At the MACE-MPA-0 (machine-learned potential) level, Al4PAs3 [Amm2] (-2.4% biaxial strain in the (001) plane, other dimensions held) shows a total energy per atom referenced to zero strain of 16.18 meV atom⁻¹ and an average in-plane stress (σ_xx + σ_yy)/2 (tensile > 0) of -4.972 GPa.
According to PBEsol, rhombohedral Al2Te3 [R3, rhombohedral] has a lowest zone-centre optic mode frequency (negative when imaginary) of 33.72 cm^-1.
According to PBEsol, orthorhombic NaPF4 [Cmcm, orthorhombic] has a directionally averaged hole effective mass (harmonic mean) of 2.525 mₑ.
According to PBE+D3, orthorhombic InB5N6 [Amm2, orthorhombic] has a calculated VBM–CBM gap of 0.30 eV.
At the WC level, trigonal Ag2AuSn [P3m1, trigonal] (remark: doubtful) shows a N(E) within ~0.2 eV of E_F of 0.303 states/eV per atom.
At the LDA level, a sheet of ordered In0.5Ga0.5S (remark: doubtful) shows an EA of 4.69 eV.
According to LAK, tetragonal Ca2TiNbO6 [P4/mmm, tetragonal] has a N(E) within ~0.2 eV of E_F of 0.212 states/eV per atom.
At the r2SCAN level, YZr3 [Pm-3m] (remark: doubtful) shows a D(E_F) of 1.733 states/eV per atom.
According to LDA, a sheet of PdTaNbSe6 has an E_vac − E_F of 5.41 eV.
At the PBEsol level, rhombohedral Mo2N [R-3m, rhombohedral] (under uniaxial strain of +0.75% in the [0001] direction) shows a N(E) within ~0.2 eV of E_F of 0.562 states/eV per atom, an average band velocity magnitude at E_F of 4.112 10⁵ m/s, a total energy per atom referenced to zero strain of 0.682 meV atom⁻¹ and a uniaxial tensile stress (negative in compression) of 2.793 GPa.
At the LDA level, 2H-WTe2 (ε_biax = +2.4% in the (0001) plane) shows a calculated minimum direct band gap of 0.781 eV.
According to PBEsol, trigonal ordered Sn0.5Si0.5O2 [P-3m1, trigonal] has a bulk modulus K of 102 GPa.
According to LDA, monoclinic ordered Sn0.625Ge0.375O [Cm, monoclinic] has a directionally averaged hole effective mass (harmonic mean) of 1.922 mₑ.
According to HSE06@PBE, trigonal Cs2NaF3 [P-3m1, trigonal] has a calculated VBM–CBM gap of 7.64 eV.
At the PBEsol level, tetragonal MnFeCo3Ni3 [P-4m2, tetragonal] (ε_biax = -3% in the (001) plane) shows a calculated VBM–CBM gap of 0.00 eV.
At the rev-vdW-DF2 level, MoSe2 [Pa-3] (at 1.5 GPa) shows an atomic volume of 20.1 Å³ per atom.
As measured, ZrO2 (P42/nmc) at ambient pressure has a volume of 11.13 Å³/atom (diffraction). At the PBEsol level, tetragonal ZrO2 (external pressure of 6 GPa) shows an atomic volume of 10.8 Å³ per atom.
At the PBEsol level, Pb6SeTe5 [P-3m1] shows an atomic volume of 32.6 Å³ per atom.
At the PBE level, zinc-blende GaSb [F-43m] (+1.5% biaxial strain in the (110) plane, other dimensions held) shows a lowest zone-centre optic mode frequency (negative when imaginary) of 201.7 cm^-1.
According to PBE, trigonal ordered In0.75Ga0.25N [P3m1, trigonal] (under uniaxial strain of +0.8% in the [0001] direction) has an a of 3.486 Å, a lattice parameter c of 11.46 Å, a density ρ of 6.473 g/cm3, an average nearest-neighbor distance of 2.101 Å, a min. N–1NN distance of 1.958 Å and a first-shell N bond distance (max.) of 2.212 Å.
According to PBE+D3(BJ), monoclinic ordered In0.5Ga0.5S0.5Se0.5 [Pm, monoclinic] (under uniaxial strain of +0.75% in the [100] direction) has an atomic volume of 25.4 Å³ per atom.
At the PBEsol level, a sheet of SnBi2Te4 shows a directionally averaged hole effective mass (harmonic mean) of 0.187 mₑ and an average in-plane Young's modulus Y_2D of 71.60 N/m.
At the PBEsol level, monoclinic Zn6S2SeTe3 [Cm, monoclinic] shows a directionally averaged hole effective mass (harmonic mean) of 0.271 mₑ.
According to LDA, rhombohedral ordered In0.75Al0.25P0.25As0.75 [R3m, rhombohedral] (biaxially strained by +1.5% in the (0001) plane, cell otherwise fixed) has an average nearest-neighbor distance of 2.537 Å, a min. P–1NN distance of 2.538 Å and a first-shell P bond distance (max.) of 2.569 Å.